Calculated properties

RuSr2KO5(010) slab [Immm, no. 71], 6.1 Å thick | r2SCAN meta-GGA (remark: not the ground state) | γ_surf 0.9 J/m^2
In2YKCl6 [R3, no. 146], Ti_{Y} center, on 1 of 4 sublattice sites | HSE06 hybrid DFT (remark: doubtful) | computed largest E_g near the Fermi energy 2.631 eV
Y6AsPSb4 [Cmmm, no. 65] | r2SCAN-L | DOS near E_F (about ±0.4 eV) 0.111 states/eV per atom
SrAs2Se2S2 [P1, no. 1] | r2SCAN meta-GGA | bulk modulus B_0 21 GPa
NbTiHf2N4 [R3m, no. 160] | r2SCAN meta-GGA | volume per atom 11 Å³ per atom
ZrPbO4 [C2/c] | r2SCAN meta-GGA | cell parameter a 7.365 Å | unit cell dimension b 10.76 Å | c-axis lattice parameter 5.208 Å
Hf5NbRu6 [Immm], (001) surface, 13.6 Å film | r2SCAN meta-GGA | γ_surf 2.3 J/m^2
Zn5Zr4Ca(101) slab [P4/mmm, no. 123], 6.6 Å thick | r2SCAN meta-GGA | γ_surf 1.7 J/m^2
Al6NP4As [Pm, no. 6], neutral V_{Al} center (site 2 of 6), supercell size: 24 atoms, reference: pure elements | DFT-LDA (remark: doubtful: it includes the strain energy of another functional's geometry) | E_f 3.9 eV
NiAs-type aluminium arsenide [P6_3/mmc, no. 194], Cd_{Al} center, on 1 of 24 sublattice sites | r2SCAN meta-GGA | energy of substitution 1.2 eV
AuK5P2(11-20) slab [R-3m, no. 166], 8.3 Å thick | DFT (PBEsol) | WF 2.6 eV
SrHgPb [P63mc], (11-20) surface, 7.5 Å film | DFT (PBEsol) (remark: doubtful: this method may have relaxed the cell to another structure than the given one) | computed band-gap energy 0.0 eV
AuPS2 [Pm, no. 6] | rev-vdW-DF2 | E_f -0.2 eV/atom
Y2Ge3N4O3, (100)-oriented film, approximately 8 Å thick, indexed in the ordered unit cell, with Sb on the outermost N sites | MS-B86bl | EA 3.7 eV
VCoO4(100) slab [C2/m, no. 12], 5.5 Å thick | r2SCAN meta-GGA | γ_surf 0.8 J/m^2
Sr2V2O7 [C2/m], (110) surface, 17.6 Å film | HSE06 hybrid DFT | computed min. direct gap 4.974 eV; vs lab value: bulk Sr2V2O7 (P-1): band gap = 2.97 eV (powder, UV-visible absorption edge)